When Sr2HfZrO6 (space group C2/m) is calculated with MACE-MPA-0 (machine-learned potential), the Hill-averaged shear modulus G_H is 83.60 GPa, the Hill-averaged Young's modulus is 212.4 GPa, the Poisson's ratio (Hill) is 0.271, the longitudinal wave velocity of the polycrystalline aggregate is 6.477 km/s, the polycrystalline transverse sound velocity is 3.633 km/s and the Θ_D (elastic) is 497.3 K.
We ran HSE06@PBE on Pb₂HfSnO₆ (space group Pmm2, No. 25) (+2% (010) biaxial strain, out-of-plane dimension fixed) and found that its computed direct gap E_g,dir is 3.883 eV.
When CdZnS2 (space group P-4m2) (-1% biaxial strain in the (110) plane) is calculated with RPBE, the average volume per atom is 24 Å³/atom.
We ran PBEsol on ordered MgS₀.₇₅Te₀.₂₅ (space group P3m1, No. 156) (remark: doubtful) and found that its orientationally averaged electronic relative permittivity ε_r,∞ is 4.639 and its directionally averaged long-wavelength refractive index is 2.154.
When Sc₂InN₃ (space group P3̄m1, No. 164) (biaxial ε_∥ = -1%, (101̄0) plane) is calculated with PET-OMAD-S (machine-learned potential), the average volume per atom is 11 Å³/atom.
We ran HSE06@PBE on In6Ga6TeS2Se9 (space group P31m) (+1.2% biaxial strain in the (0001) plane) and found that its computed direct gap E_g,dir is 0.982 eV.
When RbBiO₂ (space group R3̄m, No. 166) is calculated with PBE+D3(BJ), the bulk modulus is 70 GPa.
We ran r2SCAN on ordered Zr₀.₅Ti₀.₅N (space group P6̄m2, No. 187) (biaxial ε_∥ = -0.75%, (0001) plane) and found that its average volume per atom is 11 Å³/atom.
When NaLaPd₁₀ (space group P6/mmm, No. 191) is calculated with PET-OMat-S (machine-learned potential), the E_form is -0.3 eV atom⁻¹.
When MnCuZnAl (space group P4mm, No. 99) is calculated with MS2, the magnetization M is 0.6 Bohr magnetons per atom.
We ran PBE on GeSnO₃ (space group Amm2, No. 38) and found that its minimum optical phonon frequency ω_min at the Γ point (imaginary modes negative) is -218.7 cm⁻¹.
Experimentally, unstrained SnSb (alloy, R-3m) has a band gap of 0 eV (metallic, no gap). When NaCl-type tin antimonide (under uniaxial strain of +2% in the [111] direction, other dimensions fixed) is calculated with optB86b-vdW, the computed band gap is 0.0 eV.
When Zr₃W₃Al₂C₄ (space group P3m1, No. 156) is calculated with optB86b-vdW, the average volume per atom is 14 Å³/atom.
We ran LDA on rutile molybdenum dioxide (5 GPa, relaxed from P4̄21m) and found that its N(E) within ~0.2 eV of E_F is 1.004 states/eV per atom, its spin polarization around the Fermi energy is 29.66 %, its maximum site-projected spin moment is 1.107 Bohr magnetons and its H − H_rutile is 0.000 meV per atom.
We ran WC on Bi₃Sb (space group Cm, No. 8) (remark: doubtful) and found that its N(E) within ~0.2 eV of E_F is 0.096 states/eV per atom.
We ran WC on Hf₅Nb₃ (space group Pm, No. 6) (pressure: 5 GPa) and found that its N(E) within ~0.2 eV of E_F is 1.082 states/eV per atom.